Computed values

r²SCAN predicts that trigonal RbFeO6I (space group P312, trigonal) (at 20 GPa) has a highest spin moment of any atom of 1.737 μB.
PBEsol gives orthorhombic Mn5Sn2Si (space group Cmmm, orthorhombic) a ΔE_f of 0.07 eV per atom.
PBEsol predicts that trigonal barium zincate (BaZnO2) (space group P3121, trigonal) (+1% uniaxial strain along [0001]) has a cell volume per atom of 16.6 Å3/atom. Measurements on unstrained BaZnO2 (P3121) find a volume of 17.00 Å³/atom (diffraction).
rev-vdW-DF2 gives CoIr5Si3 (space group I-4m2) (remark: doubtful: it includes the strain energy of another functional's geometry) a ΔE_f of -0.37 eV per atom.
optB88-vdW gives tetragonal Au2CoSn (space group P4/mmm, tetragonal) an electronic density of states near the Fermi level (within about 0.2 eV) of 1.295 states/eV per atom, an average v_F of 2.509 10⁵ m/s, a spin polarization ratio near the Fermi energy of -72.31 % and a highest spin moment of any atom of 1.500 μB.
r²SCAN predicts that MoMn3Se4 (space group P-43m) (remark: doubtful) has a cell volume per atom of 24.5 Å3/atom.
MACE-MPA-0 (machine-learned potential) gives rhombohedral RuCoNi2Si8 (space group R-3m, rhombohedral) a cell volume per atom of 13.7 Å3/atom.
PBEsol gives trigonal MnPdPtO6 (space group P-31c, trigonal) (spins ferromagnetic) a calculated energy band gap of 0.96 eV.
HSE06 predicts that trigonal sodium hexafluoroiridate(IV) (Na2IrF6) (space group P-31m, trigonal) (+1% biaxial strain in the (0001) plane) has a calculated energy band gap of 2.07 eV.
PET-OMat-S (machine-learned potential) gives tetragonal SmFeGe (space group P4/nmm, tetragonal) an incompressibility of 76 GPa.
r2SCAN-L predicts that orthorhombic Fe2Co3Ga (space group Cmmm, orthorhombic) has a magnetic moment per atom of 1.64 μ_B/atom.
r²SCAN gives orthorhombic Cu2Au3Sn (space group Cmmm, orthorhombic) a cell volume per atom of 16.5 Å3/atom.
PET-OMat-S (machine-learned potential) predicts that LiIn2GaI4 (space group P2/m) has a ΔE_f of -0.71 eV per atom.
rev-vdW-DF2 gives Ga8Te3Se5 (space group P3m1) (+4.5% biaxial strain in the (0001) plane) an energy relative to the unstrained structure of 27.60 meV/atom and an avg. in-plane stress (+ = tension) of 3.449 GPa.
SOGGA11 predicts that ZrNb3Si2 (space group Fmm2) has a ΔE_f of -0.55 eV per atom.
LDA predicts that C34H22S4 (space group C2/m) (at 1 GPa) has a CBM effective mass of 1.63 m_e.
SevenNet-0 (machine-learned potential) gives orthorhombic cadmium tin phosphide (CdSnP2) (space group Pmn21, orthorhombic) a relative energy vs. I-42d ordering of 45.37 meV/atom.
PET-OMat-S (machine-learned potential) predicts that Ni5GeSi (space group P4/mmm) has a modulus of rigidity (Hill average) of 77.61 GPa, a VRH Young's modulus of 204.2 GPa, a stiffness matrix element C11 of 259.2 GPa, a stiffness matrix element C12 of 133.5 GPa, a stiffness matrix element C13 of 155.2 GPa and a stiffness matrix element C33 of 252.9 GPa.
PBEsol gives monoclinic ordered Mg0.5Hg0.25Zn0.25Te (space group Cm, monoclinic) a calculated minimum direct energy gap of 0.943 eV.
PET-OMat-S (machine-learned potential) predicts that CsHgScCl6 (space group P312) has a modulus of rigidity (Hill average) of 3.77 GPa, a VRH Young's modulus of 10.39 GPa, a stiffness matrix element C11 of 26.08 GPa, a stiffness matrix element C12 of 16.62 GPa, a stiffness matrix element C13 of 7.46 GPa and a stiffness matrix element C33 of 18.84 GPa.
EAM (force field) gives orthorhombic FeCo2Pt5 (space group Imma, orthorhombic) a modulus of rigidity (Hill average) of 72.09 GPa, a VRH Young's modulus of 197.6 GPa, a frequency of the highest optical mode at Γ in the computed cell of 229.2 cm-1, a relative energy vs. Cmmm ordering of -6.964 meV/atom, a Poisson's ratio (Voigt–Reuss–Hill average) of 0.371 and a polycrystalline longitudinal elastic wave velocity v_l of 4.443 km s⁻¹.
LDA gives PbHg3STe3 (space group R3m) a ΔE_f of -0.12 eV per atom.
r2SCAN+rVV10 gives tetragonal Ta4Ru2NiPdSn4 (space group I-4, tetragonal) a cell volume per atom of 19.0 Å3/atom.
r2SCAN-L gives TiSnSSe3 (space group Cm) (+2% biaxial strain in the (100) plane) a calculated energy band gap of 0.00 eV.
HSE06 gives KAu2P (space group I-42d) (+0.75% biaxial strain in the (001) plane) (remark: doubtful) a CBM effective mass of 0.20 m_e.
PBEsol gives layered lithium niobite (-1.5% uniaxial strain along [1-100]) a cell volume per atom of 9.3 Å3/atom. When unstrained LiNbO2 (P63/mmc) is measured, the volume is 9.66 Å³/atom (diffraction).
PBEsol0 predicts that LaHfSbO6 (space group P312) (-0.5% biaxial strain in the (11-20) plane) has a calculated energy band gap of 5.82 eV.
B1WC predicts that orthorhombic hafnium pentatelluride (HfTe5) (space group Cmcm, orthorhombic) has a calculated energy band gap of 0.30 eV. In experiments on it, the band gap is 0.03 eV (single crystal, Arrhenius fit of resistivity).
HSE06@PBE predicts that trigonal ordered InSe0.5S0.5 (space group P-3m1, trigonal) has a calculated energy band gap of 1.32 eV.
M08-SO predicts that cubic Rb2AgRhF6 (space group Fm-3m, cubic) has a calculated minimum direct energy gap of 8.004 eV.
PET-MAD-S 1.6 (machine-learned potential) gives zircon lutetium orthovanadate (-3% biaxial strain in the (001) plane) an energy relative to the unstrained structure of 20.51 meV/atom and an avg. in-plane stress (+ = tension) of -9.043 GPa.
SCAN0 gives rhombohedral GaAl6Sb4As3 (space group R3m, rhombohedral) a calculated minimum direct energy gap of 1.773 eV.